r2SCAN meta-GGA gives a Te substitutional on Al (Te_Al) in zincblende AlN (1 out of 27) a lattice constant a of 4.407 Å, a mean distance from the doped site to its 4 nearest neighbours of 2.202 Å and a change in volume per atom of 2.558 %.
DFT (PBEsol) gives a (100) thin film of TaRu2Ge (~8 Å thick, indexed on the ordered crystal's axes) a lattice constant a of 4.130 Å, a lattice constant b of 6.791 Å, a mean distance to the nearest neighbour of 2.606 Å and a height between the outermost atoms of 6.483 Å.
Measurements on Y2Au (Pnma) find a = 7.115, b = 4.933, c = 8.908 Å (293 K, diffraction, on the paper's own axes). r2SCAN meta-GGA gives Y2Au [Pnma] a lattice constant a of 7.150 Å, a lattice constant b of 4.974 Å and a lattice constant c of 8.919 Å.
r2SCAN meta-GGA gives a Si substitutional on As (Si_As) in ordered Hf2BiSb0.5As0.5 [P-3m1] (1 out of 4) a lattice constant a of 4.020 Å, a lattice constant c of 13.50 Å, a mean distance from the doped site to its 6 nearest neighbours of 2.601 Å and a change in volume per atom of -0.070 %.
r2SCAN meta-GGA predicts that a Sn substitutional on Al (Sn_Al) (site 6 of 6) in Al6PAsSb4 [P1] (1 out of 24) has a lattice constant a of 4.266 Å, a lattice constant b of 8.476 Å, a lattice constant c of 9.431 Å, a mean distance from the doped site to its 4 nearest neighbours of 2.748 Å and a change in volume per atom of 1.202 %.
r2SCAN meta-GGA predicts that Sb substituting for Si in Ag2ZnSiTe4 [I-4] (12.5% Sb) has a lattice constant a of 6.350 Å, a lattice constant c of 12.01 Å, a mean distance from the doped site to its 4 nearest neighbours of 2.865 Å and a change in volume per atom of 1.283 %.
r2SCAN meta-GGA predicts that LaRh6In5 [Cmmm] has a lattice constant a of 4.542 Å, a lattice constant b of 13.67 Å, a lattice constant c of 6.755 Å, a density of 10.54 g/cm³, a mean distance to the nearest neighbour of 2.769 Å and a shortest distance between two atoms of 2.750 Å.
r2SCAN meta-GGA gives a Cd substitutional on In (Cd_In) in ordered PdIn0.5Ga0.5 [P4/mmm] (1 out of 8) a lattice constant a of 3.073 Å, a lattice constant c of 6.758 Å, a mean distance from the doped site to its 14 nearest neighbours of 3.011 Å and a change in volume per atom of -0.279 %.
r2SCAN meta-GGA gives Sc12TiAl3 [P4/mmm] a lattice constant a of 4.425 Å and a lattice constant c of 17.94 Å.
r2SCAN meta-GGA predicts that BaGa [I4/mmm] has a lattice constant a of 7.468 Å and a lattice constant c of 9.218 Å.
r2SCAN meta-GGA predicts that a Sn substitutional on vanadium (Sn_V) in TaVO5 [Pnma] (1 out of 4) has a lattice constant a of 12.01 Å, a lattice constant b of 5.602 Å, a lattice constant c of 7.059 Å, a mean distance from the doped site to its 4 nearest neighbours of 1.907 Å and a change in volume per atom of 2.660 %.
r2SCAN meta-GGA predicts that SrAuAg [Pnma] has a lattice constant a of 7.581 Å, a lattice constant b of 4.742 Å and a lattice constant c of 8.308 Å.
r2SCAN meta-GGA gives ordered Cd0.5Hg0.5Se0.25Te0.75 [Amm2] a lattice constant a of 4.578 Å, a lattice constant b of 9.152 Å and a lattice constant c of 12.90 Å.
r2SCAN meta-GGA gives ordered Cd0.2Hg0.6Zn0.2Se [Imm2] a lattice constant a of 4.276 Å, a lattice constant b of 4.276 Å, a lattice constant c of 30.55 Å, a density of 6.984 g/cm³, a mean distance to the nearest neighbour of 2.609 Å and a shortest distance between two atoms of 2.492 Å.
r2SCAN+rVV10 gives P substituting for Se in TaPtSe2Te2 [P-3m1] (1 in 8) a lattice constant a of 3.708 Å, a lattice constant c of 12.03 Å, a mean distance from the doped site to its 3 nearest neighbours of 2.396 Å and a change in volume per atom of -2.645 %.
r2SCAN meta-GGA gives Sr4HfCoO8 [Cmmm] a lattice constant a of 5.522 Å, a lattice constant b of 12.63 Å and a lattice constant c of 5.498 Å.
r2SCAN meta-GGA gives Cl substituting for Se in BeZn3Se4 [P-43m] (1 in 16) a lattice constant a of 5.550 Å, a mean distance from the doped site to its 4 nearest neighbours of 2.523 Å and a change in volume per atom of 0.501 %.
DFT (PBEsol) gives an In substitutional on Mg (In_Mg) (13-fold site) in Mg6PtGa2 [P31m] (1 out of 36) a lattice constant a of 7.745 Å, a lattice constant c of 3.296 Å, a mean distance from the doped site to its 13 nearest neighbours of 3.094 Å and a change in volume per atom of 0.460 %.
r2SCAN meta-GGA predicts that Al6P3As2Sb [Cm] has a lattice constant a of 13.28 Å, a lattice constant b of 4.001 Å and a lattice constant c of 11.32 Å.
r2SCAN meta-GGA predicts that Pb substituting for In in H2InAsO5 [P-1] (1 in 4) has a lattice constant a of 5.581 Å, a lattice constant b of 5.755 Å, a lattice constant c of 6.798 Å, a mean distance from the doped site to its 6 nearest neighbours of 2.318 Å and a change in volume per atom of 3.175 %.
HSE06 hybrid DFT predicts that Sr substituting for Ca in cubic CaSiO3 perovskite [Pm-3m] (25% Sr) has a lattice constant a of 3.588 Å, a mean distance from the doped site to its 12 nearest neighbours of 2.556 Å and a change in volume per atom of 1.754 %.
r2SCAN meta-GGA gives a Sb substitutional on Pt (Sb_Pt) (site 2 of 3) in PtS [P42/m] (1 out of 16) a lattice constant a of 6.569 Å, a lattice constant c of 6.588 Å, a mean distance from the doped site to its 4 nearest neighbours of 2.649 Å and a change in volume per atom of 3.258 %.
DFT (PBEsol) predicts that an As substitutional on Si (As_Si) (next to 8 Fe and 2 Si) in Fe5Si3 [I4/mcm] (1 out of 12) has a lattice constant a of 8.752 Å, a lattice constant c of 4.580 Å, a mean distance from the doped site to its 10 nearest neighbours of 2.362 Å and a change in volume per atom of 0.870 %.
When MgB2 (P6/mmm) is measured, a = 3.086, c = 3.521 Å (hexagonal). r2SCAN meta-GGA predicts that AlB2-type MgB2 [P6/mmm] has a lattice constant a of 3.066 Å and a lattice constant c of 3.519 Å.